First-principles data

* CH4N2Se [Pmc21]: HSE06+D3 crystallographic density D_x 2.126 g/cc, mean nearest-neighbour (NN) spacing 1.160 Å, lattice constant a 8.741 Å, cell length b 5.700 Å, lattice parameter c 7.715 Å, avg. 1NN shell distance (Se site) 1.867 Å
* rhombohedral Mg2Cd3S3Te2 [R3m, #160]: PET-OMAD-S (machine-learned potential) Hill shear modulus 15.08 GPa, E_Hill 40.93 GPa, C11 72.98 GPa, C12 37.98 GPa, C13 32.02 GPa, C33 80.27 GPa
* trigonal HfZr3Pb2As2 [P3m1, #156]: r2SCAN meta-GGA C33 146.4 GPa, C44 90.14 GPa, ν_VRH 0.361
* WPt2Se4Te2 [Cm]: r2SCAN+rVV10 (remark: doubtful: it includes the strain energy of another functional's geometry) E_f -0.26 eV atom⁻¹
* trigonal ordered Al0.875In0.125N [P-3m1, #164]: r2SCAN meta-GGA median optical transition energy 9.438 eV
* C4H10N2O4 [P212121], -0.5% biaxial strain in the (001) plane: HSE06+D3 calculated E_g^dir 6.719 eV, hole conductivity effective mass (directional harmonic mean) 4.747 mₑ; vs experimental value: unstrained C4H10N2O4 (P212121): optical gap 5.1 eV (single crystal, UV-vis absorbance and diffuse reflectance edge)
* tetragonal Ti2HfIr2CoAl2 [P-4m2, #115]: r2SCAN meta-GGA minimum optical phonon frequency ω_min at the Γ point (imaginary modes negative) 85.77 cm^-1
* orthorhombic gold(I) iodide (AuI) [Cmcm, #63]: BEEF-vdW (remark: doubtful: it relaxed to a cell whose proportions differ from the given one's by over 8%) E_f -0.24 eV atom⁻¹; vs experimental value: AuI (P42/ncm): formation enthalpy 0 eV/atom (298 K)
* tetragonal EuAu3Ga [I4mm, #107]: MACE-MPA-0 (machine-learned potential) (remark: doubtful: it relaxed to a cell whose proportions differ from the given one's by over 8%; without LO-TO splitting) highest-frequency Γ mode without LO–TO splitting 204 cm^-1
* B20 manganese monogermanide, spins up-up-down-down: DFT-LDA (remark: doubtful: it includes the strain energy of another functional's geometry) energy difference ΔE with respect to the FM-initialised solution -4.692 meV per Mn atom
* rhombohedral Pt2CuAl4 [R-3m, #166]: r2SCAN meta-GGA electronic DOS in a window of about ±0.2 eV centered on the Fermi energy 0.299 states/eV per atom
* triclinic sulfur (S) [P-1, #2]: PBEsol+D3 hole conductivity effective mass (directional harmonic mean) 2.570 mₑ